Simulation summary

Calculations on Ga5AlP6 [Pmm2] with r²SCAN yield a lattice parameter a of 3.860 Å, a lattice parameter b of 11.58 Å and a unit cell dimension c of 5.451 Å.
With r²SCAN, we obtain for Fe replacing Zr (12-fold site) in Zr5Te4 [I4/m] (1 in 15) a lattice parameter a of 10.79 Å, a unit cell dimension c of 3.875 Å, a ⟨d_NN⟩ (dopant site, 12-fold coordination) of 3.088 Å and a change in average atomic volume of -1.463 %.
Calculations on FeIr2 [P-3m1] with r²SCAN yield a lattice parameter a of 2.699 Å and a unit cell dimension c of 6.471 Å.
With r²SCAN, we obtain for CaAu6Ge2 [P4/mmm] a lattice parameter a of 4.482 Å and a unit cell dimension c of 8.603 Å.
With r²SCAN, we obtain for Ga5AlSb4As2 [P1] a lattice parameter a of 4.240 Å, a lattice parameter b of 8.470 Å, a unit cell dimension c of 9.444 Å, a crystal density of 5.227 g/cm3, a mean NN distance of 2.541 Å and an average distance from Al to its 4 nearest neighbors of 2.607 Å.
In experiments on DyAu2In (Fm-3m), a = 6.885 Å (diffraction). With GGA-PBEsol, we obtain for DyAu2In [Fm-3m] a lattice parameter a of 6.897 Å, a crystal density of 13.59 g/cm3, a mean NN distance of 2.987 Å and a closest atom–atom distance of 2.987 Å.
Calculations on O replacing N (site 3 of 3) in Ga2NAs [Pm] (1 in 6) with r²SCAN yield a lattice parameter a of 6.651 Å, a lattice parameter b of 3.495 Å, a unit cell dimension c of 8.688 Å, a ⟨d_NN⟩ (dopant site, 4-fold coordination) of 2.223 Å and a change in average atomic volume of 1.410 %.
With r²SCAN, we obtain for Al replacing Fe in Ba3Fe2InO9 [P-3m1] (1 in 4) a lattice parameter a of 5.660 Å, a unit cell dimension c of 6.948 Å, a ⟨d_NN⟩ (dopant site, 6-fold coordination) of 1.985 Å and a change in average atomic volume of -0.326 %.
Calculations on Sc2Pt3Al [R-3m] with r²SCAN yield a lattice parameter a of 5.404 Å and a unit cell dimension c of 12.02 Å.
Calculations on Br replacing I (site 3 of 4) in Cs2HgI4 (cesium tetraiodomercurate(II)) [P2_1] (1 in 16) with r²SCAN yield a lattice parameter a of 7.998 Å, a lattice parameter b of 8.432 Å, a unit cell dimension c of 11.04 Å, a mean shortest interatomic distance from the doping site of 2.709 Å and a change in average atomic volume of -1.235 %.
Calculations on Cd replacing Sc in Y2ScN3 [Cmc2_1] (16.7% Cd) with r²SCAN yield a lattice parameter a of 11.85 Å, a lattice parameter b of 6.754 Å, a unit cell dimension c of 4.807 Å, a ⟨d_NN⟩ (dopant site, 4-fold coordination) of 2.375 Å and a change in average atomic volume of 0.662 %.
With r²SCAN+D3(BJ), we obtain for Br replacing S (next to 1 Pt and 2 Sn) in Sn2PtS6 [C2/m] (1 in 18) a lattice parameter a of 13.28 Å, a lattice parameter b of 3.633 Å, a unit cell dimension c of 8.480 Å, a ⟨d_NN⟩ (dopant site, 3-fold coordination) of 2.800 Å and a change in average atomic volume of 2.086 %.
With r²SCAN, we obtain for K2CdSn [Cmcm] a lattice parameter a of 10.93 Å, a lattice parameter b of 8.589 Å and a unit cell dimension c of 6.447 Å.
Calculations on Ge replacing As (site 1 of 2) in RuAsSe [P2_1] (1 in 12) with r²SCAN yield a lattice parameter a of 6.128 Å, a lattice parameter b of 6.093 Å, a unit cell dimension c of 6.214 Å, a ⟨d_NN⟩ (dopant site, 4-fold coordination) of 2.466 Å and a change in average atomic volume of 0.027 %.
Calculations on O replacing P (next to 1 Nb and 5 Ta) in ordered Ta0.5Nb0.5P [Pc] (1 in 16) with r²SCAN yield a lattice parameter a of 4.684 Å, a lattice parameter b of 9.362 Å, a unit cell dimension c of 6.152 Å, a ⟨d_NN⟩ (dopant site, 6-fold coordination) of 2.464 Å and a change in average atomic volume of -1.621 %.
With HSE, we obtain for BaCuBSe3 [C2/m] a lattice parameter a of 12.04 Å, a lattice parameter b of 6.903 Å, a unit cell dimension c of 8.087 Å, a crystal density of 4.873 g/cm3, a mean NN distance of 2.236 Å and a lattice angle β of the conventional cell of 114.5 °.
With GGA-PBEsol, we obtain for PbSi8C [Cm] (remark: doubtful: the cell's symmetry or starting geometry may have kept it from a lower structure) a lattice parameter a of 6.521 Å, a lattice parameter b of 3.765 Å, a unit cell dimension c of 16.00 Å and a mean NN distance of 2.252 Å.
With r²SCAN, we obtain for a sheet of H2Cd2O3 a lattice parameter a of 3.431 Å and a thickness between the outermost atoms of 6.833 Å.
Calculations on Re substituting for Co in Co2AlSi2 [P-3m1] (1 in 12) with r²SCAN yield a lattice parameter a of 3.918 Å, a unit cell dimension c of 4.641 Å, a ⟨d_NN⟩ (dopant site, 11-fold coordination) of 2.542 Å and a change in average atomic volume of 2.594 %.
With r²SCAN, we obtain for P replacing N (next to 6 Hf) in Hf3ZrCN2 [R3m] (1 in 8) a lattice parameter a of 3.277 Å, a unit cell dimension c of 32.04 Å, a ⟨d_NN⟩ (dopant site, 6-fold coordination) of 2.445 Å and a change in average atomic volume of 3.262 %.
Calculations on O replacing N (next to 3 Sc and 3 Ti) in Sc3Ti5N8 [R-3m] (12.5% O) with r²SCAN yield a lattice parameter a of 6.108 Å, a unit cell dimension c of 14.99 Å, a ⟨d_NN⟩ (dopant site, 6-fold coordination) of 2.203 Å and a change in average atomic volume of 0.065 %.
With HSE, we obtain for Mg2SnSiN4 [P2221] a lattice parameter a of 4.717 Å, a lattice parameter b of 8.810 Å and a unit cell dimension c of 4.670 Å.
Calculations on Ag replacing Zn (site 6 of 6) in CuZn3InS5 [P1] (1 in 12) with r²SCAN yield a lattice parameter a of 6.343 Å, a lattice parameter b of 6.684 Å, a unit cell dimension c of 10.19 Å, a ⟨d_NN⟩ (dopant site, 4-fold coordination) of 2.503 Å and a change in average atomic volume of 0.948 %.
Calculations on Cd replacing Mg in MgMnSn [P4/nmm] (1 in 8) with r²SCAN yield a lattice parameter a of 4.319 Å, a unit cell dimension c of 6.830 Å, a ⟨d_NN⟩ (dopant site, 9-fold coordination) of 3.044 Å and a change in average atomic volume of 0.166 %.
Calculations on YPd3Ga4 [P4/mmm] with r²SCAN yield a lattice parameter a of 4.135 Å and a unit cell dimension c of 8.471 Å.
Calculations on Sr3Pt4Ge2 [C2/m] with r²SCAN yield a lattice parameter a of 11.53 Å, a lattice parameter b of 4.307 Å, a unit cell dimension c of 9.135 Å, a crystal density of 9.394 g/cm3, a mean NN distance of 2.687 Å and a lattice angle β of the conventional cell of 112.1 °.
With r²SCAN, we obtain for Ag2Al [P2/m] a lattice parameter a of 4.968 Å, a lattice parameter b of 2.888 Å and a unit cell dimension c of 7.095 Å.
With r²SCAN, we obtain for La3Cu2BiO8 [P4mm] a lattice parameter a of 3.974 Å and a unit cell dimension c of 12.61 Å.
With r²SCAN, we obtain for Pb6SSe2Te3 [P3m1] a lattice parameter a of 4.474 Å and a unit cell dimension c of 21.88 Å.
Calculations on Sb substituting for Zn in Cu2ZnSiSe4 [Pmn21] (1 in 4) with r²SCAN yield a lattice parameter a of 8.006 Å, a lattice parameter b of 6.689 Å, a unit cell dimension c of 6.488 Å, a ⟨d_NN⟩ (dopant site, 4-fold coordination) of 2.846 Å and a change in average atomic volume of 2.773 %.
With r²SCAN, we obtain for Ca6ZnAl [C2/m] a lattice parameter a of 7.543 Å, a lattice parameter b of 7.543 Å and a unit cell dimension c of 10.24 Å.
Calculations on N replacing C (site 2 of 8) in WSi7C8 [Pm] (1 in 16) with r²SCAN yield a lattice parameter a of 5.408 Å, a lattice parameter b of 3.059 Å, a unit cell dimension c of 10.30 Å, a ⟨d_NN⟩ (dopant site, 4-fold coordination) of 1.930 Å and a change in average atomic volume of -0.634 %.